Calculations on Mn5Ag3Al5 [R3m] with GGA-PBE yield a maximum local spin moment of 3.370 μ_B.
With PBE+U, we obtain for SnNiLiO4 [Imma, No. 74] a maximum local spin moment of 1.260 μ_B.
Calculations on CoV9B6 [I4/m, No. 87] with GGA-PBE yield a maximum local spin moment of 0.790 μ_B.
Calculations on Fe4LiNa3Se8 [P1, No. 1] with GGA-PBEsol yield a maximum local spin moment of 3.155 μ_B.
With GGA-PBEsol, we obtain for DyAlO3 (dysprosium aluminate) [R-3c, No. 167] (lattice parameters set to PrAlO3 values) a maximum local spin moment of 4.830 μ_B. When unstrained DyAlO3 (orthorhombic perovskite, Pnma) is measured, the ordered moment is 9.2 μB (for Dy).
With GGA-PBEsol, we obtain for shandite Sn2Co3S2 (+1% biaxial strain parallel to (0001), zero out-of-plane strain) a maximum local spin moment of 0.352 μ_B. Measurements on unstrained Sn2Co3S2 (rhombohedral shandite-type kagome, R-3m) find an ordered moment of 0.269 μB (for Co, 2 K, neutron powder diffraction).
Calculations on V4GaS8 [F-43m] with GGA-PBEsol yield a maximum local spin moment of 1.067 μ_B. When V4GaS8 (rhombohedral lacunar spinel, R3m) is measured, the ordered moment is 0.22 μB (for V, 1.5 K, powder neutron diffraction).
With DFT-LDA, we obtain for GeCrTe3 [R-3, No. 148] ((0001) biaxial strain, ε = +2%) a maximum local spin moment of 3.450 μ_B. Experiment gives unstrained GeCrTe3 (layered van der Waals crystal, ferromagnetic, R-3) an ordered moment of 3 μB (single crystal, for Cr, 10 K, magnetization).
With r²SCAN, we obtain for MnLi2OF4 [Cmc2_1, No. 36] a maximum local spin moment of 2.810 μ_B.
With r²SCAN, we obtain for an isolated sheet of V2S3Se (in-plane strain: +2%, biaxial) a maximum local spin moment of 1.122 μ_B, a total energy per atom referenced to zero strain of 9.466 meV/atom and an average in-plane stress (tensile positive) of 2.517 N/m.
Calculations on Mn2Ba2OSe2F2 [I4/mmm, No. 139] (antiferromagnetic order between adjacent (101) planes) with GGA-PBEsol yield a maximum local spin moment of 4.053 μ_B and an energy relative to the FM-initialized state of -223.2 meV per Mn atom.
With RPBE, we obtain for Ba2LaRuO6 [R-3] (remark: not the ground state) a maximum local spin moment of 1.932 μ_B. In the lab, Ba2LaRuO6 (P-1) shows an ordered moment of 1.96 μB (powder, for Ru, neutron diffraction).